Calculated properties

We ran HSEsol on Cl substituting for S (next to 3 W) in WMoS4 (space group P-6m2) (1 in 16) and found that its calculated widest gap near the Fermi level is 0.778 eV, its calculated gap between filled and empty levels is 0.000 eV, its net spin moment of the cell is 1 μB and its largest spin moment on one atom is 0.215 μB. Experimentally, undoped WMoS4 (alloy, P63/mmc) has a band gap of 1.4 eV (photoluminescence at ambient conditions). We ran LAK on a neutral vacancy on the tantalum sublattice (V(Ta)) in perovskite KTaO3 (40-atom host supercell) and found that its calculated widest gap near the Fermi level is 1.968 eV and its calculated gap between filled and empty levels is 0.000 eV. Experimentally, KTaO3 (Pm-3m) has a band gap of 3.5 eV (n-type). We ran HSE06 hybrid DFT on a neutral vacancy on the oxygen sublattice (V(O)) in BeTeO4 (space group I-4) (30-atom host supercell) and found that its calculated widest gap near the Fermi level is 3.462 eV and its calculated gap between filled and empty levels is 3.462 eV. When Sr2PH (space group P3m1) is calculated with HSE06@PBE, the calculated widest gap near the Fermi level is 2.353 eV and the calculated gap between filled and empty levels is 2.353 eV. When arsenic replacing germanium (As(Ge)) (next to 4 Si) in Ge2Si (space group F222) (-1% (110) biaxial strain ({100} of the parent cubic lattice), 5% As-doped) is calculated with GGA-PBEsol, the calculated widest gap near the Fermi level is 0.284 eV and the calculated gap between filled and empty levels is 0.000 eV. When Mg2CdZn3O6 (space group P3m1) is calculated with rSCAN, the calculated widest gap near the Fermi level is 0.986 eV and the calculated gap between filled and empty levels is 0.986 eV. When hydrogen replacing oxygen (H(O)) in MnO2 (space group P4_2nm) (substituted fraction x = 1/24) is calculated with PBE0, the calculated widest gap near the Fermi level is 1.976 eV, the calculated gap between filled and empty levels is 1.976 eV, the net spin moment of the cell is 1 μB and the largest spin moment on one atom is 3.104 μB. In the lab, undoped MnO2 (β, P42/mnm) shows a band gap of 0.26 eV. We ran PBE0 on arsenic replacing sulfur (As(S)) (site 1 of 2) in 4H-SnS2 (As doping level: 6.25%) and found that its calculated widest gap near the Fermi level is 0.519 eV, its calculated gap between filled and empty levels is 0.000 eV, its net spin moment of the cell is 1 μB and its largest spin moment on one atom is 0.284 μB. When undoped SnS2 (4-layer polytype, P63mc) is measured, the band gap is 2.22 eV (optical absorption). We ran rSCAN on radium replacing rubidium (Ra(Rb)) in cubic RbCaF3 (substituted fraction x = 1/7) and found that its calculated widest gap near the Fermi level is 7.117 eV and its calculated gap between filled and empty levels is 0.000 eV. When undoped RbCaF3 (Pm-3m) is measured, the band gap is 10.9 eV. When silver replacing zinc (Ag(Zn)) in Mg2ZnO3 (space group P-3m1) (substituted fraction x = 1/4) is calculated with HSE06 hybrid DFT, the calculated widest gap near the Fermi level is 2.617 eV, the calculated gap between filled and empty levels is 0.000 eV, the net spin moment of the cell is 1 μB and the largest spin moment on one atom is 0.408 μB. We ran rVV10 on a neutral vacancy on the tellurium sublattice (V(Te)) (site 1 of 2) in Ge4SSeTe2 (space group Pm) (32-atom host supercell) and found that its calculated widest gap near the Fermi level is 0.408 eV and its calculated gap between filled and empty levels is 0.408 eV. We ran HSE06@PBE on WMoSe4 (space group P-6m2) and found that its calculated widest gap near the Fermi level is 1.386 eV and its calculated gap between filled and empty levels is 1.386 eV. In experiments on Mo0.5W0.5Se2 (monolayer, P63/mmc), the optical gap is 1.57 eV (monolayer, 300 K, photoluminescence). We ran r²SCAN+D3(BJ) on tin replacing bismuth (Sn(Bi)) in BiBr3 (space group C2/m) (substituted fraction x = 1/8) and found that its calculated widest gap near the Fermi level is 1.545 eV and its calculated gap between filled and empty levels is 0.352 eV. When a sheet of W2MoS4Se2 is calculated with GFN1-xTB (tight binding), the calculated widest gap near the Fermi level is 1.833 eV and the calculated gap between filled and empty levels is 1.833 eV. When GeSi2O6 (space group C2) is calculated with AM05, the calculated widest gap near the Fermi level is 4.540 eV and the calculated gap between filled and empty levels is 4.540 eV. We ran GGA-PBEsol on B substituting for Si in TiSiO4 (space group C2) (1 in 6) and found that its calculated widest gap near the Fermi level is 3.628 eV and its calculated gap between filled and empty levels is 0.000 eV. We ran r²SCAN+rVV10 on Sc substituting for Sn in vacancy-ordered double perovskite Cs2SnCl6 (space group Fm-3m) (1 in 4) (remark: doubtful: the moment doesn't fit the electron count, so bands are partly filled on this k-mesh) and found that its calculated widest gap near the Fermi level is 3.140 eV and its calculated gap between filled and empty levels is 0.000 eV. Measurements on undoped Cs2SnCl6 (vacancy-ordered double perovskite, Fm-3m) find a band gap of 3.9 eV. When sodium replacing magnesium (Na(Mg)) in MgHgTe2 (space group R3m) (substituted fraction x = 1/7) is calculated with mBJ, the calculated widest gap near the Fermi level is 0.955 eV and the calculated gap between filled and empty levels is 0.000 eV. When Zn2SSe (space group P3m1) is calculated with PBE+U, the calculated widest gap near the Fermi level is 1.984 eV and the calculated gap between filled and empty levels is 1.984 eV. When a neutral vacancy on the molybdenum sublattice (V(Mo)) in a sheet of MoSTe (in-plane strain εxx = εyy = +1%, 36 atoms per cell) is calculated with GGA-PBE, the calculated widest gap near the Fermi level is 0.228 eV and the calculated gap between filled and empty levels is 0.097 eV. We ran PBE0@PBE on rutile HfO2 (space group P4_2/mnm) and found that its calculated widest gap near the Fermi level is 6.669 eV and its calculated gap between filled and empty levels is 6.669 eV. Experiment gives HfO2 (phase not stated) a band gap of 5.8 eV (approximate value). When CdMgSSe (space group P3m1) is calculated with HSE06 hybrid DFT, the calculated widest gap near the Fermi level is 2.727 eV and the calculated gap between filled and empty levels is 2.727 eV. We ran DFT-LDA on cadmium replacing gallium (Cd(Ga)) in InGaZnO4 (space group R3m) (substituted fraction x = 1/4) (remark: doubtful: the moment doesn't fit the electron count, so bands are partly filled on this k-mesh) and found that its calculated widest gap near the Fermi level is 0.950 eV and its calculated gap between filled and empty levels is 0.000 eV. As measured, undoped InGaZnO4 (R-3m) has a band gap of 3.5 eV (single crystal). We ran GGA-PBEsol on germanium replacing indium (Ge(In)) (site 2 of 3) in a sheet of In5GaS6 (substituted fraction x = 1/15) and found that its calculated widest gap near the Fermi level is 1.644 eV and its calculated gap between filled and empty levels is 0.000 eV.